DFT results

| crystal | space group | system | theory | remark | result | experiment |
|---|---|---|---|---|---|---|
| orthorhombic ZnHgCd₂Se₃S | Pmm2 | - | PBEsol+D3(BJ) | - | atomic volume 25.0 Å^3/atom | - |
| orthorhombic In₂CuLaSi | Imm2 | - | r²SCAN | - | calculated band gap E_g 0.00 eV | - |
| tetragonal AlZnTi₂ | P4/mmm | - | LDA | - | density of states N(E) averaged over approximately E_F ± 0.2 eV 0.939 states/eV per atom; Fermi velocity averaged over the Fermi surface 2.830 10⁵ m/s | - |
| monoclinic Zn₂CdMgSe₂S₂ | C2 | - | BLYP | - | m_h* (harmonic average over directions) 0.364 m_0; frequency of the highest optical mode at Γ in the computed cell 324.6 cm-1; mixing enthalpy with respect to I-42m MgCdZn₂Se₄ and I-42m MgCdZn₂S₄ 2.616 meV/atom | - |
| tetragonal GeO₂ | - | +1.6% strain applied along the [001] axis | evGW@r²SCAN | - | calculated E_g^dir 4.633 eV | unstrained GeO2 (rutile, P42/mnm): band gap = 4.68 eV |
| orthorhombic CaSr₂BaO₄ | Cmmm | - | r²SCAN | - | calculated band gap E_g 3.19 eV | - |
| Ca2Ta2O7 | Fd-3m | -1.5% uniaxial strain along [111] | MS0 | - | atomic volume 12.9 Å^3/atom | unstrained Ca2Ta2O7 (Fd-3m): volume = 12.67 Å³/atom (diffraction) |
| rhombohedral Zn₂Mg₃Se₂Te₃ | R3m | +2% equibiaxial strain in (10-10) | PET-MAD-S 1.6 (machine-learned potential) | - | strain-induced change in total energy 5.468 meV/atom; direction-averaged in-plane stress σ_ip (positive for tension) 1.482 GPa | - |
| tetragonal TiHf₂Hg | P4/mmm | - | r²SCAN+SOC | - | Fermi velocity averaged over the Fermi surface 2.540 10⁵ m/s | - |
| monoclinic GaK₂BC₂ | C2/m | - | AM05 | doubtful: it includes the strain energy of another functional's geometry | formation energy from the elements 0.48 eV/atom | - |
| cubic WSnK₂O₆ | Fm-3m | - | PBEsol | - | electron band mass 0.33 m_0 | - |
| Zr4Pt3NiGe4 | R3m | - | r²SCAN | doubtful | c-axis component of the lattice thermal conductivity tensor at room temperature 6.646 W m-1 K-1 | - |
| tetragonal Li₆S₂Se | I4/mmm | +1.5% equibiaxial strain in (001) | r²SCAN | without LO-TO splitting | highest Γ-point phonon frequency 478 cm-1 | - |
| orthorhombic Mo₂ReNbSe₈ | Pmm2 | -1.5% equibiaxial strain in (010) | LDA | - | density of states N(E) averaged over approximately E_F ± 0.4 eV 0.455 states/eV per atom | - |
| tetragonal GaAlIn₄Sc₆ | I4/mmm | - | HSE06 | - | formation energy from the elements -0.52 eV/atom | - |
| Ca2EuLa3Zn3In3 | Imm2 | - | HSE06 | - | density of states N(E) averaged over approximately E_F ± 0.4 eV 0.463 states/eV per atom; spin polarization near the Fermi level 7.30 %; maximum spin magnetic moment on a single atom 7.027 μ_B; mixing enthalpy with respect to F-43m CaLaZnIn and F-43m EuLaZnIn 1.801 meV/atom | - |